With HSEsol, we obtain for Ti₂SnPb₃O₉ (space group P4mm) a calculated band gap of 2.81 eV.
With HSE06@PBE, we obtain for rhombohedral germanium selenide (remark: doubtful: the step to a band edge, which was taken from another method's bands, may not hold here) a calculated band gap of 0.24 eV. Experimentally, GeSe (orthorhombic, Pnma) has a band gap of 1.16 eV.
Calculations on cubic cesium cadmium chloride with GW (G0W0@PBE) yield a calculated band gap of 3.72 eV. Experimentally, CsCdCl3 (P63/mmc) has an optical gap of 4.75 eV (optical absorption).
Calculations on Pd₂LaGe₂ (space group I4/mmm) (-1.5% [001] uniaxial strain) with PBEsol yield a density of states within about 0.2 eV of the Fermi level of 0.533 states/eV per atom, an energy relative to the unstrained cell of 1.474 meV/atom and a uniaxial stress, positive in tension of -1.535 GPa.